TiTaN2 (P-6m2) (at 8 GPa) was studied in LDA, where its calculated band gap equals 0.0 eV. Within vdW-DF-cx, Ag5CdSn2 (Pmm2) (+2% uniaxial strain along [100], other dimensions held) is found to have a calculated band gap of 0.0 eV. Within RPBE, Ba2TaTiO6 (Fm-3m) is found to have a calculated band gap of 0.0 eV. Within r²SCAN+rVV10, TaSbMo2O11 (R3m) is found to have a calculated band gap of 3.3 eV. Within B3LYP, zinc-blende AlP (F-43m) (-0.8% uniaxial strain along [110]) is found to have a calculated band gap of 2.9 eV. In experiments on unstrained AlP (zincblende, F-43m), the band gap is 2.42 eV (300 K, indirect). InGa5N6 (Cm) (+4.5% biaxial strain in the (001) plane, other dimensions held) was studied in HSE06@PBE, where its calculated band gap equals 1.8 eV. Within r²SCAN+rVV10, WMoS4 (P-6m2) (-2.4% uniaxial strain along [11-20]) is found to have a calculated band gap of 0.9 eV. In the lab, unstrained WMoS4 (alloy, P63/mmc) shows a band gap of 1.4 eV (photoluminescence at ambient conditions). NaCl-type magnesium selenide (+1.5% uniaxial strain along [110], other dimensions held) was studied in HSE06@PBE, where its calculated band gap equals 2.5 eV. Measurements on unstrained MgSe (zinc blende, F-43m) find a band gap of 4.05 eV (300 K).